DFT results

calcium iron platinum oxide (Ca2FePtO6) in P21/c
functional: r2SCAN+U
shortest Fe–O distance: 1.98 Å
shortest Pt–O distance: 1.98 Å
shortest Ca–O distance: 2.31 Å

Rb3PrBi2Se6 in C2/m
functional: r2SCAN+rVV10
average volume per atom: 32 Å3/atom

Ti-V-Zn compound Ti3VZn2 in Cmmm
functional: DFT (r2SCAN)
Fermi-level DOS projected onto Ti 3d orbitals (per eV per Ti atom): 0.69
Fermi-level DOS projected onto V 3d orbitals (per eV per V atom): 0.48
Fermi-level DOS projected onto Zn 3d orbitals (per eV per Zn atom): 0.013

Au4Al in I4/m
functional: DFT (r2SCAN)
average volume per atom: 17 Å3/atom
measured: Au4Al (P213): volume 16.59 Å³/atom (diffraction)

Nb-Mo-In compound Nb14MoIn in P4/mmm
functional: DFT (r2SCAN)
first-neighbor distance r(Nb–Nb): 2.79 Å
shortest Nb–Mo distance: 2.81 Å
shortest Nb–In distance: 2.94 Å

potassium ruthenium phosphide (KRuP) in P4/nmm
functional: r2SCAN+rVV10
R(450 nm): 30 %
R(550 nm): 36 %
R(633 nm): 31 %
R(650 nm): 30 %

Ti-Co-Rh compound Ti3Co2Rh in P4/mmm
functional: DFT (r2SCAN)
Vzz(Co): 0.93 ×10²¹ V/m²
Co-site field-gradient asymmetry parameter: 0.00
absolute value of the nuclear quadrupole coupling constant of cobalt: 9.44 MHz
max. NQR freq. (Co): 2.02 MHz
Vzz(Rh): -2.92 ×10²¹ V/m²
Rh-site field-gradient asymmetry parameter: 0.00

rock-salt plutonium monoantimonide
functional: r2SCAN+rVV10
remark: metallic, and in good metals electrons carry most of the heat
B/G: 1.80
P-wave velocity VP: 3.18 km s⁻¹
transverse acoustic velocity: 1.80 km s⁻¹
Debye velocity: 2.00 km s⁻¹
Debye temperature: 188 K
minimum lattice thermal conductivity: 0.38 W m⁻¹ K⁻¹

francium americium selenide (FrAmSe2) in R-3m
functional: r2SCAN+rVV10
magnetic moment at the Am site: 6.02 μ_B
magnetic moment at the Se site: -0.14 μ_B

Sc3ZrO6 in P21/m
functional: DFT (r2SCAN)
interband imaginary permittivity ε″ at 3 eV: 0.53
interband imaginary permittivity ε″ at 5 eV: 0.51

Sc-Au-Al compound Sc3Au2Al7 in R-3m
functional: DFT (r2SCAN)
DOS(EF) (with SOC): 0.39 per eV per atom

thulium cadmium germanide (Tm2CdGe2) in P4/mbm
functional: DFT (r2SCAN)
Vzz(Cd): -3.51 ×10²¹ V/m²
Cd-site field-gradient asymmetry parameter: 0.00
Vzz(Ge): -11.4 ×10²¹ V/m²
Ge-site field-gradient asymmetry parameter: 0.42
absolute value of the nuclear quadrupole coupling constant of germanium: 54.0 MHz
max. NQR freq. (Ge): 8.87 MHz

hafnium zirconium niobium oxide (Hf2ZrNbO) in P4/mmm
functional: DFT (r2SCAN)
CIELAB lightness L*: 81
CIE a*: 0.00
colour coordinate b*: 6
metric chroma C*ab: 6

Ta2Te3S in P-1
functional: r2SCAN+rVV10
44 component of the elastic stiffness tensor in Voigt notation: 11.5 GPa
55 component of the elastic stiffness tensor in Voigt notation: 50.6 GPa
66 component of the elastic stiffness tensor in Voigt notation: 11.3 GPa
14 component of the elastic stiffness tensor in Voigt notation: -4.8 GPa
15 component of the elastic stiffness tensor in Voigt notation: 0.3 GPa
16 component of the elastic stiffness tensor in Voigt notation: 0.2 GPa

MnTi4S8 in C2/m
functional: r2SCAN+SOC
magnetocrystalline anisotropy constant: 0.0023 MJ/m³
magnetocrystalline energy: 0.0035 meV per magnetic atom
magnetization due to electron spin: 0.16 T

SnCu3SeS3 in Cm
functional: DFT (r2SCAN)
selenium 4p band centre (filled states only, Fermi level at zero): -3.40 eV
3p orbital population per S atom (occupied states): 4.8
sulfur 3p band centre (filled states only, Fermi level at zero): -3.95 eV